DFT results

ZnGa2SnN4 (Pmm2, no. 25) by PBE0 => theoretical band-gap energy 1.79 eV
LuZn2In (Fm-3m, no. 225) by PET-OMat-S (machine-learned potential) => atomic volume 19.9 Å³ per atom
Ta2MoWS8 (P1, no. 1) by r²SCAN+D3(BJ) => theoretical density 6.705 g cm⁻³, mean nearest-neighbour distance 2.419 Å, a-axis lattice constant 6.342 Å, unit cell dimension b 6.508 Å, unit cell dimension c 6.516 Å, mean W–neighbor distance (6 nearest neighbors) 2.414 Å
Sc2NiPd (P4/mmm, no. 123) by HSE06 hybrid DFT => avg. Fermi velocity v_F 7.481 10⁵ m/s, arithmetic mean of the Voigt and Reuss shear moduli 42.34 GPa, Young's modulus (Voigt–Reuss–Hill average) 113.1 GPa, elastic constant C11 161.4 GPa, elastic constant C12 94.40 GPa, elastic constant C13 84.09 GPa
ZrOHI (R-3m) by PET-OMAD-S+D3(BJ) (machine-learned potential) => atomic volume 14.8 Å³ per atom
Al4NAs2Sb (I-4, no. 82), keeping the Ga4NAs2Sb lattice by DFT-LDA (remark: doubtful: the gap is so narrow that the bands may be crossed or inverted) => theoretical E_g (direct) 0.222 eV
Ga4AsSb3 (I-42m, no. 121) by B3PW91 => theoretical E_g (direct) 0.910 eV [expt.: GaAs0.25Sb0.75 (alloy, F-43m): band gap 0.68 eV (polycrystal, 300 K, optical)]
GaAl2N2As (I-4m2, no. 119) by PET-OMat-S (machine-learned potential) (remark: without LO-TO splitting) => maximum zone-center phonon frequency (no LO-TO splitting) 577 cm^-1
ZrSSe (P2_1/m, no. 11), +1.5% equibiaxial strain in (100) by GW (G0W0 from PBE) (remark: doubtful: the step to a band edge, which was taken from another method's bands, may not hold here) => theoretical band-gap energy 1.51 eV [expt.: unstrained ZrSSe (alloy, P-3m1): band gap 1.32 eV (optical absorption)]
Al3PSb2 (P3m1, no. 156), pressurized to 3 GPa by DFT (PBEsol) => atomic volume 24.9 Å³ per atom
BaN2 (barium pernitride) (C2/c, no. 15) by r2SCAN meta-GGA => electronic DOS in a window of about ±0.2 eV centered on the Fermi energy 0.473 states/eV per atom, isotropically averaged Drude plasma energy 4.708 eV, product of resistivity and electron mean free path, averaged over directions 12.93 10⁻¹⁶ Ω m²
Sr6Ag3Al2Sn (C2, no. 5) by MACE-MPA-0 (machine-learned potential) => ΔE_f -0.30 eV atom⁻¹
Ti4Zn (I4/mmm) by HSEsol (remark: doubtful: it relaxed to a cell whose proportions differ from the given one's by over 8%) => electronic DOS in a window of about ±0.2 eV centered on the Fermi energy 0.744 states/eV per atom, arithmetic mean of the Voigt and Reuss shear moduli 68.18 GPa, Young's modulus (Voigt–Reuss–Hill average) 173.8 GPa, elastic constant C11 236.6 GPa, elastic constant C12 32.17 GPa, elastic constant C13 116.5 GPa
Rb2AgAlI6 (Fm-3m, no. 225) by PBEsol+D3(BJ) => atomic volume 36.1 Å³ per atom
FrLi3S2 (P-3m1) by PET-MAD-S 1.6 (machine-learned potential) => softest optical mode frequency at q = 0 (negative if unstable) -28.03 cm^-1
BeZn2SeS2 (P3m1, no. 156) by DFT (PBEsol) => maximum phonon frequency at Γ (simulation cell) 534.2 cm^-1